r²SCAN run on LuBi2O4Cl (space group P4/mmm), (001) surface finished: surface formation energy = 0.4 J/m^2
r2SCAN+rVV10 run on Ba2CaMoO6 (space group No. 225), (100) facet (remark: edges about 0.4 eV deeper on a face of like energy) finished: electron affinity (semilocal DFT) = 2.73 eV, ionization potential (semilocal DFT) = 5.23 eV
r²SCAN run on K2Si4O9 (space group No. 2) finished: r2SCAN electronic dielectric constant = 2.20
r2SCAN+rVV10, for its lowest face run on stannite Cu2ZnSiTe4 (space group I-42m) finished: surface energy = 0.52 J/m^2, ionisation potential (IP) of the facet = 4.68 eV
r²SCAN run on palmierite-type Sr3V2O8 finished: magnetic moment per atom = 0.0 μ_B/atom
r2SCAN+U run on Gd2Ni2O5 (space group No. 46) finished: magnetic moment per atom = 0.0 μ_B/atom
HSE run on LiCrSi2O6 (space group No. 15) finished: largest site-resolved magnetic moment = 2.41 μ_B, Js = 0.00 T, FM stabilisation energy against the most favourable competing order = -2 meV per magnetic atom [measured: LiCrSi2O6 (P21/c): ordered moment = 2.06 μB (for Cr, by neutron diffraction)]
the free ion's multiplets run on HoSeBr (space group Pmmn) finished: effective paramagnetic moment μ_eff of the isolated f-electron ion at 300 K = 10.5 μ_B
r²SCAN run on NiFe2Se4 (space group No. 12) finished: shear modulus of elasticity = 29 GPa, E = 74 GPa
r²SCAN run on Ti2C (space group No. 141), (100) facet finished: DFT-r2SCAN adsorption energy of atomic hydrogen = -1.081 eV
r²SCAN run on B (space group No. 58) finished: magnetic moment per atom = 0.0 μ_B/atom
r²SCAN run on NdCu6In6 (space group No. 71) finished: density ρ = 8.76 g/cm³, formation energy ΔEcp relative to the most competing phases = 6 meV/atom, density of states at the Fermi energy = 0.22 per eV per atom
HSEsol run on ordered Mg0.25Cd0.75Se (space group No. 215) finished: calculated Eg = 1.9 eV
r2SCAN+rVV10 run on ordered Ba0.75Sr0.25ZrO3 (space group No. 139) finished: shear modulus of elasticity = 93 GPa, E = 235 GPa
r²SCAN run on Sr3Pt2Cu (space group No. 62), (001) facet finished: surface formation energy = 0.7 J/m^2
r2SCAN+rVV10 run on La2C2Te (space group No. 15), (101) facet finished: surface formation energy = 0.7 J/m^2